- ordered inverse spinel magnesium orthotitanate, biaxially strained by -4.5% in the (001) plane: PBE0 computed minimum direct energy gap 5.931 eV
- VTiHf₂O₈ (Cm): r2SCAN meta-GGA (remark: doubtful) hole conductivity effective mass (directional harmonic mean) 6.754 m_e
- Hf2TiS3Se3, sheet: DFT-LDA ionization potential 5.6 eV
- cubic WCdSr₂O₆: r²SCAN+D3(BJ)-ATM (remark: doubtful: it includes the strain energy of another functional's geometry) ΔEf -2.6 eV/atom
- TiVCN (R3m), -1.2% [0001] uniaxial strain: DFT (PBEsol) N(E) within ~0.2 eV of EF 0.417 states/eV per atom, average Fermi velocity 4.405 10⁵ m/s, elastic strain energy 1.967 meV atom⁻¹, uniaxial stress (tension positive) -5.808 GPa
- NiPdGe₂ (P2₁/m), biaxially strained by -3% in the (010) plane: vdW-DF-cx N(E) within ~0.2 eV of EF 0.329 states/eV per atom
- HfSiC₂ (P6₃mc), biaxially strained by +1.6% in the (0001) plane: WC electron effective mass 0.33 m_e
- cubic AgK₂SbCl₆: r2SCAN meta-GGA atomic volume 30 A^3/atom
- Si (Ia-3): DFT-LDA transverse acoustic velocity vT in polycrystalline form 4.923 km/s, θD from the mean sound velocity 621.7 K [experiment: Debye temperature = 517 K (polycrystal, calorimetric, low-temperature heat capacity); Si (Fd-3m): transverse speed of sound = 5.33 km/s]
- CrSBr (chromium sulfide bromide) (Pmmn), under an applied pressure of 2 GPa: DFT (PBEsol) highest spin magnetic moment among all atomic sites 2.761 Bohr magnetons [experiment: CrSBr (orthorhombic FeOCl-type, Pmmn) at ambient pressure: ordered moment = 3.09 μB (for Cr, 1.8 K, neutron powder diffraction)]
- Na2SiMoO6 (R3), on the lattice of Na2TiMoO6: DFT (PBEsol) (remark: doubtful) ⟨dNN⟩ 1.960 Å, mean distance d_avg of the 3 nearest atoms from the Si site 1.736 Å
- WNbS₄ (P6̄m2): vdW-DF N(E) within ~0.2 eV of EF 0.483 states/eV per atom
- ordered Mg₀.₄Zn₀.₆O (R3m), biaxially strained by -0.8% in the (0001) plane: DFT (PBE) strain perpendicular to the (0001) plane 0.566 %
- SnO (tin monoxide) (P6₃mc): HSE06 hybrid DFT computed minimum direct energy gap 2.024 eV [experiment: SnO (P4/nmm): smallest direct gap = 2.5 eV]
- TiSiC₂ (P3m1): PET-MAD-S 1.6 (machine-learned potential) single-crystal elastic constant C44 94.81 GPa
- FeMnBa₂O₆ (P4/mmm), (001) in-plane biaxial strain of +3%, no out-of-plane cell relaxation: DFT (PBEsol) N(E) within ~0.2 eV of EF 0.298 states/eV per atom, DOS spin polarization near EF 66.90 %, highest spin magnetic moment among all atomic sites 2.764 Bohr magnetons, average in-plane normal stress (+ tensile, − compressive) 9.399 GPa